How well do first-principles methods describe Ta7Fe6 (R-3m)?

Young's modulus. Experiment gives 257 GPa (nanoindentation). Calculations give 251 GPa with DFT (r2SCAN).